Simulation summary

formula	symmetry	case	functional	remark	result	experimental value
akimotoite (MgSiO3)	R-3	-	rev-vdW-DF2	doubtful: two programs disagree under rev-vdW-DF2	c-axis component of the lattice thermal conductivity tensor at 300 K 19.62 W/(m·K)	MgSiO3 (enstatite, Pbca): thermal conductivity = 4.34 W/(m K) (293 K)
C11b Zr2Pd	-	-	optB86b-vdW	-	lowest Γ-point phonon frequency excluding acoustic modes (imaginary reported as negative) 121.2 1/cm	-
NiAu3Al8	Pm-3m	-	optB88-vdW	-	formation energy -0.51 eV per atom	-
Ta2Hf3VC3	P3m1	-	BEEF-vdW	-	formation energy -0.55 eV per atom	-
CuGaO2	C2/m	-	r2SCAN meta-GGA	-	bulk modulus 174 GPa	CuGaO2 (delafossite, R-3m): bulk modulus = 202 GPa (powder)
K2SeSO8	P1	-	MACE-MPA-0 (machine-learned potential)	-	bulk modulus 17 GPa	-
In3As2	R-3m	keeping the Sc3As2 lattice	r2SCAN+D3(BJ)+SOC	-	DOS near E_F (about ±0.2 eV) 0.365 states/eV per atom	-
La2Ga3Ge	Pmm2	-	r2SCAN meta-GGA	-	formation energy -0.85 eV per atom	-
L12 Mn3Ge	-	uniaxial strain ε = +2.4% along [001]	GGA-PBEsol	-	average volume per atom 11.6 Å³ per atom	-
cristobalite-type BAsO4	I-4	-1.2% biaxial strain in the (110) plane	RS-DDH	-	calculated band gap E_g 8.21 eV	-
Cd2AlBiO6	R3	-	r2SCAN meta-GGA	-	average volume per atom 11.7 Å³ per atom	-
famatinite-type In3GaAs4	I-42m	-	GGA-PBEsol	-	formation energy -0.22 eV per atom	-
V4Ru6ZnIn	I4/mmm	-	HSE06 hybrid DFT	-	calculated band gap E_g 0.00 eV	-
MgZn5S6	P3m1	-	SCAN+rVV10	doubtful: the cell isn't fully relaxed	average volume per atom 19.7 Å³ per atom	-
ScNbV2P2	I4mm	-	GGA-PBEsol	-	DOS near E_F (about ±0.2 eV) 0.633 states/eV per atom; isotropic shear modulus μ (Hill approximation) 86.19 GPa; E_VRH 223.7 GPa; stiffness matrix element C11 236.0 GPa; stiffness matrix element C12 169.1 GPa; stiffness matrix element C13 131.8 GPa	-
Zr2Co2Ag	Immm	-	HSEsol	-	lowest Γ-point phonon frequency excluding acoustic modes (imaginary reported as negative) 109.7 1/cm	-